MEAM (force field) predicts that MoPt4 (I4/m) has an incompressibility of 271 GPa.
HSE06 predicts that ScHfAs (P4/nmm) has a calculated bandgap of 0.0 eV.
As measured, W2B (I4/mcm) has a = 5.564, c = 4.74 Å (γ, tetragonal) and a density of 17.14 g/cm³ (γ, tetragonal). r2SCAN gives W2B (I4/mcm) a lattice parameter along the a axis of 5.559 angstrom, a length of lattice vector c of 4.761 angstrom, a mass per unit volume of 17.09 g/cc, an average nearest-neighbor distance of 2.382 angstrom, a min. W–1NN distance of 2.382 angstrom and a d_max from W to its first coordination shell of 3.039 angstrom.
rVV10 gives C2H8N4O3 (P21/c) (remark: without LO-TO splitting) a maximum zone-center phonon frequency (no LO-TO splitting) of 3401 cm^-1.
PET-MAD-S 1.6 (machine-learned potential) predicts that Ta3MoSe6Te2 (Pmm2) (remark: doubtful: it includes the strain energy of another functional's geometry) has a heat of formation of -0.7 eV atom⁻¹.
PBEsol predicts that MnFe3Al2 (Cmmm) (under 4 GPa pressure) has a net spin moment of 0.3 μB per atom.
r2SCAN gives UH2O4 (Cmce) (+3% biaxial strain in the (100) plane) an energy difference ΔE with respect to the unstrained lattice of 5.255 meV/atom and an average in-plane normal stress (+ tensile, − compressive) of 2.325 GPa.
SCAN+rVV10 predicts that Mg4ZnGa (P4/mmm) (-1.5% uniaxial strain along [100]) has a near-Fermi-level density of states (DOS, window half-width ≈ 0.2 eV) of 0.367 states/eV per atom.
MACE-MPA-0 (machine-learned potential) predicts that InCr4NiSe8 (F-43m) has a heat of formation of -0.5 eV atom⁻¹.
PBEsol predicts that orthorhombic BaSiO3 (under biaxial strain of -2.4% in the (001) plane) has a median optical excitation energy of 10.86 eV, an energy difference ΔE with respect to the unstrained lattice of 8.243 meV/atom and an average in-plane normal stress (+ tensile, − compressive) of -3.358 GPa.
When Ba3GeO (Pnma) is measured, the band gap is 0.58 eV (orthorhombic inverse perovskite, ceramic, 300 K, diffuse reflectance). r2SCAN gives orthorhombic antiperovskite Ba3GeO a calculated bandgap of 0.5 eV.
r2SCAN predicts that InFeGaF6 (C2) (two-up, two-down spin sequence) has a maximum local spin moment of 3.465 μB and an energy referenced to the calculation started from parallel spins of -0.04 meV per Fe atom.